First-principles data

r2SCAN gives CaC2-type BaO2 (uniaxial strain ∥ [001]: +1.5%, transverse dimensions constant) an energy relative to the unstrained cell of 1.518 meV/atom and a uniaxial stress, positive in tension of 1.874 GPa.

WC gives CsRhSe2 (space group R-3m) a volume of 24.8 Å³ per atom.

rVV10 predicts that InGaSe2I2 (space group Cm) (-0.75% biaxial strain in the (010) plane) has a calculated smallest direct gap of 0.706 eV.

r2SCAN gives Sc2Br4ICl (space group Cm, no. 8) (remark: doubtful: it includes the strain energy of another functional's geometry) an energy of mixing from ScBr2I and ScBr2Cl in the C2/m structure of 3.583 meV/atom.

PBEsol gives LaSO (space group I4/mmm, no. 139) (remark: without LO-TO splitting) a highest zone-center phonon frequency of 492 cm⁻¹. Experiment gives LaSO (Cmce) a highest zone-centre phonon of 498 cm⁻¹ (powder, Raman).

PBEsol on HSE06 bands + spin-orbit coupling predicts that ordered InSe0.5S0.5 (space group Cm, no. 8) (+2% axial strain in the [010] direction) has an electron mobility at 300 K (mean over directions) of 161.1 cm²/(V s), an electron mobility at 300 K (along the stress) of 130.2 cm²/(V s), an electron mobility at 300 K (across the stress, on average) of 176.6 cm²/(V s), a hole mobility at 300 K (mean over directions) of 111.3 cm²/(V s), a hole mobility at 300 K (along the stress) of 107.7 cm²/(V s) and a hole mobility at 300 K (across the stress, on average) of 113.1 cm²/(V s).

HSE06 gives La2Al2Te (space group R-3m) (remark: without LO-TO splitting) a highest zone-center phonon frequency of 385 cm⁻¹.

r2SCAN predicts that TaAlAg4 (space group F-43m, no. 216) has a formation energy of 0.55 eV per atom.